{"compound": "Magnéli phase W10O29", "experiment": "formation enthalpy = -16200 kJ/mol for W20O58 (monoclinic)", "method": "r2SCAN+D4", "energy of formation [eV/atom]": -2.3}
{"compound": "dolomite CaMg(CO3)2", "space_group": "R-3, rhombohedral", "experiment": "formation enthalpy = -556 kcal/mol, or -2.41 eV/atom (298 K)", "method": "revPBE+D3", "energy of formation [eV/atom]": -2.1}
{"compound": "cubic Laves phase LaAl2", "space_group": "Fd-3m, cubic", "experiment": "C11 = 144 GPa", "method": "r2SCAN+D4", "isotropic shear modulus [GPa]": 49.4, "isotropic Young's modulus [GPa]": 121, "isotropic Poisson's ratio": 0.220, "elastic constant C11 [GPa]": 150, "elastic constant C12 [GPa]": 32.4, "elastic constant C13 [GPa]": 32.4}
{"compound": "Cu2Sb-type Mn2Sb", "experiment": "a = 4.078, c = 6.557 Å (Cu2Sb type)", "method": "PBE", "lattice constant a [Å]": 3.925, "lattice constant c [Å]": 6.434}
{"compound": "HoVO4", "space_group": "I41/amd", "experiment": "C33 = 310.5 GPa, C44 = 48.5 GPa, C66 = 16.1 GPa", "method": "revPBE", "elastic constant C33 [GPa]": 284, "elastic constant C44 [GPa]": 43.8, "elastic constant C66 [GPa]": 20.1}
{"compound": "Cs2Hg6S7", "space_group": "P42nm, tetragonal", "experiment": "a = 13.958, c = 4.159 Å (tetragonal)", "method": "PBEsol", "lattice constant a [Å]": 13.960, "lattice constant c [Å]": 4.157}
{"compound": "tetragonal SrWO4", "method": "rev-vdW-DF2", "volume [Å³/atom]": 15}
{"compound": "PtS", "space_group": "P42/mmc, tetragonal", "experiment": "optical gap = 0.8 eV (298 K)", "method": "HSE06, corrected for spin-orbit coupling", "computed least direct gap [eV]": 1.71}
{"compound": "BaNd2Ti3O10", "space_group": "P21/m, monoclinic", "method": "revPBE", "electronic permittivity": 5.30}
{"compound": "matlockite-type SrClF", "space_group": "P4/nmm", "experiment": "volume = 19.74 Å³/atom (diffraction)", "method": "LAK", "volume [Å³/atom]": 20}
{"compound": "ZnS2", "space_group": "Pa-3", "experiment": "a = 5.954 Å (pyrite, synthesized under high pressure)", "method": "revTPSS", "lattice constant a [Å]": 5.943}
{"compound": "pyrophanite (MnTiO3)", "method": "r2SCAN+U, harmonic", "remark": "with Born charges and ε∞ in PBEsol+U", "highest phonon at Γ with LO-TO splitting [cm⁻¹]": 729}
{"compound": "orpiment (As2S3)", "space_group": "P21/c, monoclinic", "system": "on the r2SCAN+rVV10 structure", "experiment": "band gap = 2.5 eV (monoclinic)", "method": "LC-ωPBE", "computed band gap [eV]": 7.6}
{"compound": "orthorhombic BaZn2As2", "system": "on the r2SCAN structure", "method": "evGW0", "computed least direct gap [eV]": 0.98}
{"compound": "Li2In2GeS6", "space_group": "Cc", "experiment": "volume = 22.29 Å³/atom (296 K, diffraction)", "method": "r²SCAN", "volume [Å³/atom]": 23}
{"compound": "FeOCl", "space_group": "Pmmn, orthorhombic", "experiment": "a = 3.79 Å (on the paper's own axes)", "method": "PBE+D3", "remark": "D3 may have made this false", "lattice constant a [Å]": 3.361, "lattice constant b [Å]": 3.667, "lattice constant c [Å]": 7.948}